Calculated properties

ScPb2TaO6 [Pmm2], -1% biaxial strain in the (001) plane / PBEsol (remark: without LO-TO splitting) / highest optical phonon frequency at Γ: 763 cm-1 [experiment: unstrained ScPb2TaO6 (Fm-3m): highest zone-centre phonon 823 cm⁻¹ (single crystal, Raman scattering)]
SnBi [I4̄m2, tetragonal], +1.2% (100) biaxial strain / r²SCAN (remark: without LO-TO splitting) / highest optical phonon frequency at Γ: 85 cm-1
Ga₂TeSe [R3m, rhombohedral] / MACE-MPA-0+D3(BJ) (machine-learned potential) (remark: without LO-TO splitting) / highest optical phonon frequency at Γ: 264 cm-1
Hf₂Au [I4/mmm, tetragonal], +3% (001) biaxial strain / PET-OMat-S (machine-learned potential) (remark: without LO-TO splitting) / highest optical phonon frequency at Γ: 159 cm-1